{"formula": "Mn2Ni4Zn3 (110) surface", "sg": "C2/m", "case": "9.9 Å film", "xc": "HSEsol", "vacuum work function [eV]": 4.15}
{"formula": "ordered Mg0.2Cd0.8Se0.2Te0.8", "sg": "Cm", "case": "neutral vacant Te site (VTe) (site 2 of 4), 30-atom cell", "xc": "HSE06", "computed largest gap near E_F [eV]": 2.005, "computed gap between the highest occupied and lowest unoccupied levels [eV]": 2.005}
{"formula": "Co2Fe4Mn", "sg": "Fmm2", "xc": "GAM", "N(E) within ~0.4 eV of E_F [states/eV per atom]": 0.941, "spin polarisation in the vicinity of the Fermi level [%]": -14.51, "maximum local spin moment [μB]": 2.731}
{"formula": "MgO", "sg": "Ibam", "xc": "HSE06", "computed largest gap near E_F [eV]": 4.826, "computed gap between the highest occupied and lowest unoccupied levels [eV]": 4.826, "experiment": "MgO (Fm-3m): band gap 7.8 eV"}